DFT results

Formula, Space group, Functional, Volume [Å³ per atom], experiment
ScRu6Ga5, "Immm, no. 71", r2SCAN meta-GGA, 13.9, -
NdPd2Ge2, I4/mmm, r2SCAN meta-GGA, 18.9, -
CuPd5Se8, "F-43m, no. 216", r2SCAN meta-GGA, 20.7, -
Hf3Ni, Cmcm, r2SCAN meta-GGA, 19.2, -
SrTa4S8, "C2/m, no. 12", r2SCAN meta-GGA, 22.9, -
RbLi2InCl6, "R-3, no. 148", r2SCAN+rVV10, 27.2, -
Ca4N2Se, "Cmcm, no. 63", r2SCAN meta-GGA, 19.7, -
MnVP2O7, "C2, no. 5", r2SCAN+U, 11.3, -
Ta2Ga3Al4, "C2/m, no. 12", r2SCAN meta-GGA, 15.8, -
K4(CO3)2·3H2O, "C2/c, no. 15", r2SCAN+rVV10, 11.5, -
Sc5Mg4Ga, "P4/mmm, no. 123", r2SCAN meta-GGA, 22.2, -
Na3B3O4(OH)4, Cc, r2SCAN meta-GGA, 9.4, "volume 9.50 Å³/atom (293 K, diffraction)"